Computed values

1. BaPt3Ga2 intermetallic [P6/mmm], V_Ba (q = 0), Ba-rich: r2SCAN defect formation energy 2.76 eV
2. silver indium aluminum selenide (AgInAl4Se8) [C2]: r2SCAN net spin moment 0.00 μ_B/atom
3. hafnium tungsten nitride (HfW23N48) [C222]: r2SCAN calculated density 5.57 g/cm³, formation energy with respect to competing phases 233 meV atom⁻¹, cohesive energy (E_coh) 6.11 eV atom⁻¹, N(EF) 0.23 per eV per atom
4. ordered Mg0.2Zn0.8O [Cmc21]: r2SCAN calculated density 5.14 g/cm³, formation energy with respect to competing phases 20 meV atom⁻¹, cohesive energy (E_coh) 4.06 eV atom⁻¹
5. MoSI [F-43m]: r2SCAN average volume per atom 23.9 A^3/atom
6. hafnium nickel germanide (Hf3NiGe3) [C2/m]: r2SCAN modulus of rigidity 80 GPa, tensile modulus 205 GPa
7. BeSnAsP [Cc], Cr_Sn: the study of a defect (r2SCAN, along one configuration coordinate) full width at half height of the defect luminescence band at room temperature 0.26 eV, HR factor of the defect 5.7
8. (110) L21 Co2ZrAl surface: r2SCAN ΔE_C* (r2SCAN) 1.099 eV, ΔE_ads(CH3) at the r²SCAN level 0.21 eV, r²SCAN adsorption energy difference ΔE_C − ΔE_CH3 0.89 eV
9. Pb16O15S [Cm]: HSE06+D3 net spin moment 0.00 μ_B/atom
10. ordered Hg0.5Cd0.5Te [R3m], Ar_i: r2SCAN+rVV10 binding energy for single-Ar insertion -1.61 eV, volume change on inserting one Ar atom 25.6 Å^3, M_tot(host cell + one Ar atom) − M_tot(host cell) 0.00 μ_B
11. ordered CdTe0.5Se0.5 [I-42d]: HSE06 net spin moment 0.00 μ_B/atom
12. alpha-quartz silica [P3121]: r2SCAN average volume per atom 12.6 A^3/atom [lab value: volume 12.58 Å³/atom (diffraction)]